Calculated properties

baddeleyite (zirconium(IV) oxide), fluorine interstitial defect next to a hydrogen interstitial defect | PBE0 (remark: F_i–H_i can rearrange into a lower defect; the host may rearrange around F_i(0); F_i can rearrange into a lower defect) | binding energy E_b ((Fᵢ-Hᵢ)[+1] formed from Fᵢ[0] + Hᵢ[+1], energy cost of separating the pair): 0.29 eV
Ca₂BiFeO₆(111) surface (space group C2/m), O termination above O and O, from the bulk band edges | r2SCAN+U | conduction band minimum below the vacuum level: 4.59 eV
bixbyite lutetium sesquioxide, substitutional chlorine impurity at the oxygen site | HSE06 | zero-phonon energy for hole capture at a centre of charge 0: 4.86 eV | structural relaxation energy after a defect of charge 0 captures a hole: 1.23 eV | average phonon energy ⟨ħω⟩ for hole trapping at a defect of charge 0: 49 meV | lower bound on the HR factor for hole capture at charge 0: 25.2 | classical barrier ΔE_b for non-radiative hole capture in the 0 charge state: 2.68 eV | photoluminescence peak energy for radiative recombination of a valence-band hole with the defect in charge state 0: 3.63 eV
Na₂HfSi₂O₇ (space group P1̄), hafnium on the sodium site, 2i site at (0.26, 0.15, 0.51) | r2SCAN with HSE06 band edges (remark: further charges may be stable) | 300 K emission peak width (FWHM) for capture of a VBM hole by the +2 charge state: 0.71 eV
CsHoCdTe3 (space group Cmcm), Cs vacancy | HSE06 (remark: 4f levels left out) | charge-state transition level (0/-1) referenced to the VBM: 0.05 eV | charge-state transition level (0/-1) under the CBM: 2.15 eV
TmOI (thulium oxide iodide) (space group P4/nmm), oxygen on the iodine site, in the growth limit that most favours this defect | r2SCAN+rVV10 with HSE06 band edges | formation energy at the VBM for charge state +1: 2.28 eV | formation energy at the VBM for charge state 0: 3.64 eV | formation energy at the VBM for charge state -1: 4.50 eV
Sb4Te3 (space group R-3m), dilute Cr solute | r2SCAN+rVV10 (remark: it replaces Sb) | solution enthalpy at the solid solubility limit: 0.30 eV | ΔV on adding the solute: -14.8 Å³ per solute atom | μ_solute: 3.4 Bohr magnetons
Ag3SnP7 (space group P21/m) | r²SCAN | mean atomic volume: 20.1 A^3/atom; vs measured: volume = 19.82 Å³/atom (diffraction)